Crystal & Symmetry & Method & Result & measured \\
\hline
HgInTeI & P3m1 & HSE06+D3(BJ) & second-order elastic constant C$_{44}$ 13.03 GPa; Voigt-Reuss-Hill Poisson ratio ν$_{VRH}$ 0.277 & - \\
Pt$_4$Ni$_3$Ga & I4/mmm & PET-OMat-S (machine-learned potential) & second-order elastic constant C$_{44}$ 95.62 GPa; Voigt-Reuss-Hill Poisson ratio ν$_{VRH}$ 0.344; isotropic aggregate V$_P$ 4.418 km/s; aggregate shear-wave velocity V$_S$ 2.157 km/s; Debye temperature derived from elastic moduli 301.6 K & - \\
Pb$_2$SnSeTe$_2$ & P3m1 & PET-MAD-S 1.6 (machine-learned potential) & second-order elastic constant C$_{44}$ 35.05 GPa; Voigt-Reuss-Hill Poisson ratio ν$_{VRH}$ 0.285; isotropic aggregate V$_P$ 3.069 km/s; aggregate shear-wave velocity V$_S$ 1.684 km/s; Debye temperature derived from elastic moduli 175.1 K & - \\
Ba$_3$MnSb$_2$O$_6$ & P$\bar{3}$m1 & CHGNet 0.3.0 (machine-learned potential) & second-order elastic constant C$_{44}$ 8.56 GPa; Voigt-Reuss-Hill Poisson ratio ν$_{VRH}$ 0.420; isotropic aggregate V$_P$ 3.019 km/s; aggregate shear-wave velocity V$_S$ 1.118 km/s; Debye temperature derived from elastic moduli 141.1 K & - \\
SrAl$_2$Ge$_2$O$_8$ & P$\bar{3}$ & SevenNet-l3i5 (machine-learned potential) & second-order elastic constant C$_{44}$ 27.32 GPa; Voigt-Reuss-Hill Poisson ratio ν$_{VRH}$ 0.313; isotropic aggregate V$_P$ 6.014 km/s; aggregate shear-wave velocity V$_S$ 3.140 km/s; Debye temperature derived from elastic moduli 423.1 K & - \\
Cs$_2$MgFeH$_6$ & P$\bar{3}$m1 & PBEsol & second-order elastic constant C$_{44}$ 6.54 GPa; ω$_{max}$(Γ) of the simulation cell 1624 cm^-1; Voigt-Reuss-Hill Poisson ratio ν$_{VRH}$ 0.256; isotropic aggregate V$_P$ 3.211 km/s; aggregate shear-wave velocity V$_S$ 1.838 km/s; Debye temperature derived from elastic moduli 241.7 K & - \\
ordered Cd$_{0.25}$Hg$_{0.5}$Zn$_{0.25}$S & P3m1 & MACE-MPA-0 (machine-learned potential) & second-order elastic constant C$_{44}$ 14.55 GPa; Voigt-Reuss-Hill Poisson ratio ν$_{VRH}$ 0.352; isotropic aggregate V$_P$ 3.546 km/s; aggregate shear-wave velocity V$_S$ 1.694 km/s; Debye temperature derived from elastic moduli 193.7 K & - \\
Ti$_2$Ag$_5$ & I4/mmm & SevenNet-0 (machine-learned potential) & second-order elastic constant C$_{44}$ 27.33 GPa; Voigt-Reuss-Hill Poisson ratio ν$_{VRH}$ 0.408; isotropic aggregate V$_P$ 3.772 km/s; aggregate shear-wave velocity V$_S$ 1.486 km/s; Debye temperature derived from elastic moduli 191.9 K & - \\
InN & P4$_2$/mnm & PBEsol & second-order elastic constant C$_{44}$ 42.73 GPa; Voigt-Reuss-Hill Poisson ratio ν$_{VRH}$ 0.340; empirically estimated Vickers hardness 6.752 GPa; isotropic aggregate V$_P$ 5.294 km/s; aggregate shear-wave velocity V$_S$ 2.604 km/s; Debye temperature derived from elastic moduli 343.9 K & InN (P63mc): nanoindentation hardness = 8.8 GPa (295 K, nanoindentation on the basal faces), Debye temperature = 660 K (calorimetric, fit over narrow temperature range, heat capacity Debye fit) \\
La3Pt2NiIn3 & P-62m & PET-OMat-S (machine-learned potential) & second-order elastic constant C$_{44}$ 39.55 GPa; Voigt-Reuss-Hill Poisson ratio ν$_{VRH}$ 0.324; isotropic aggregate V$_P$ 3.584 km/s; aggregate shear-wave velocity V$_S$ 1.829 km/s; Debye temperature derived from elastic moduli 212.1 K & - \\
Ga$_3$Al$_2$N$_2$P$_3$ & I$\bar{4}$m2 & MACE-MPA-0 (machine-learned potential) & second-order elastic constant C$_{44}$ 61.09 GPa; Voigt-Reuss-Hill Poisson ratio ν$_{VRH}$ 0.311; empirically estimated Vickers hardness 6.649 GPa; isotropic aggregate V$_P$ 6.409 km/s; aggregate shear-wave velocity V$_S$ 3.355 km/s; Debye temperature derived from elastic moduli 440.6 K & - \\
NiAl$_5$ & P4/mmm & MACE-MPA-0 (machine-learned potential) & second-order elastic constant C$_{44}$ 30.97 GPa; Voigt-Reuss-Hill Poisson ratio ν$_{VRH}$ 0.349; isotropic aggregate V$_P$ 6.378 km/s; aggregate shear-wave velocity V$_S$ 3.067 km/s; Debye temperature derived from elastic moduli 416.3 K & - \\
Ti$_4$FeNi & P4/mmm & PET-OMat-S (machine-learned potential) & second-order elastic constant C$_{44}$ 62.38 GPa; Voigt-Reuss-Hill Poisson ratio ν$_{VRH}$ 0.311; isotropic aggregate V$_P$ 6.114 km/s; aggregate shear-wave velocity V$_S$ 3.199 km/s; Debye temperature derived from elastic moduli 438.3 K & - \\
FePt$_5$Zn$_4$ & P4/mmm & MACE-MPA-0 (machine-learned potential) & second-order elastic constant C$_{44}$ 81.48 GPa; Voigt-Reuss-Hill Poisson ratio ν$_{VRH}$ 0.329; isotropic aggregate V$_P$ 4.307 km/s; aggregate shear-wave velocity V$_S$ 2.173 km/s; Debye temperature derived from elastic moduli 297.8 K & - \\
δ-TaNO & - & PBEsol & second-order elastic constant C$_{44}$ 48.09 GPa; Voigt-Reuss-Hill Poisson ratio ν$_{VRH}$ 0.351; isotropic aggregate V$_P$ 5.897 km/s; aggregate shear-wave velocity V$_S$ 2.827 km/s; Debye temperature derived from elastic moduli 402.1 K & - \\
TlHgGaF$_6$ & P312 & SevenNet-l3i5 (machine-learned potential) & second-order elastic constant C$_{44}$ 8.62 GPa; Voigt-Reuss-Hill Poisson ratio ν$_{VRH}$ 0.363 & - \\
HfCoPt$_2$ & I4/mmm & PET-OMat-S (machine-learned potential) & second-order elastic constant C$_{44}$ 103.7 GPa; Voigt-Reuss-Hill Poisson ratio ν$_{VRH}$ 0.320; isotropic aggregate V$_P$ 4.303 km/s; aggregate shear-wave velocity V$_S$ 2.215 km/s; Debye temperature derived from elastic moduli 296.4 K & - \\
CrIr$_3$ & Pm$\bar{3}$m & PBEsol & second-order elastic constant C$_{44}$ 288.3 GPa; largest atomic spin magnetic moment 1.581 Bohr magnetons; Voigt-Reuss-Hill Poisson ratio ν$_{VRH}$ 0.219; isotropic aggregate V$_P$ 5.873 km/s; aggregate shear-wave velocity V$_S$ 3.521 km/s; Debye temperature derived from elastic moduli 487.5 K & - \\
chalcopyrite AgGaSe$_2$ & - & HSE06 & second-order elastic constant C$_{44}$ 25.53 GPa; Voigt-Reuss-Hill Poisson ratio ν$_{VRH}$ 0.341; isotropic aggregate V$_P$ 3.825 km/s; aggregate shear-wave velocity V$_S$ 1.878 km/s; Debye temperature derived from elastic moduli 214.5 K & C44 = 21.2 GPa (inelastic neutron scattering), Debye temperature = 156 K (chalcopyrite) \\
ordered AlP$_{0.2}$Sb$_{0.8}$ & I$\bar{4}$ & SevenNet-0 (machine-learned potential) & second-order elastic constant C$_{44}$ 24.22 GPa; Voigt-Reuss-Hill Poisson ratio ν$_{VRH}$ 0.346; empirically estimated Vickers hardness 2.901 GPa; isotropic aggregate V$_P$ 4.581 km/s; aggregate shear-wave velocity V$_S$ 2.223 km/s; Debye temperature derived from elastic moduli 245.2 K & - \\
chalcopyrite AgInS$_2$ & I$\bar{4}$2d & WC & second-order elastic constant C$_{44}$ 20.44 GPa; Voigt-Reuss-Hill Poisson ratio ν$_{VRH}$ 0.399; isotropic aggregate V$_P$ 4.144 km/s; aggregate shear-wave velocity V$_S$ 1.702 km/s; Debye temperature derived from elastic moduli 198.3 K & Debye temperature = 201 K (chalcopyrite) \\
TaCoNi2 & I-4m2 & SevenNet-l3i5 (machine-learned potential) & second-order elastic constant C$_{44}$ 85.21 GPa; Voigt-Reuss-Hill Poisson ratio ν$_{VRH}$ 0.380; isotropic aggregate V$_P$ 4.850 km/s; aggregate shear-wave velocity V$_S$ 2.137 km/s; Debye temperature derived from elastic moduli 310.2 K & - \\
Ta$_8$Co & I4/mmm & PET-OMat-S (machine-learned potential) & second-order elastic constant C$_{44}$ 45.95 GPa; Voigt-Reuss-Hill Poisson ratio ν$_{VRH}$ 0.383; isotropic aggregate V$_P$ 4.011 km/s; aggregate shear-wave velocity V$_S$ 1.748 km/s; Debye temperature derived from elastic moduli 226.9 K & - \\
SrPd4Si2 & P42/mnm & PET-OMAD-S (machine-learned potential) & second-order elastic constant C$_{44}$ 66.08 GPa; Voigt-Reuss-Hill Poisson ratio ν$_{VRH}$ 0.337; isotropic aggregate V$_P$ 4.970 km/s; aggregate shear-wave velocity V$_S$ 2.465 km/s; Debye temperature derived from elastic moduli 323.2 K & - \\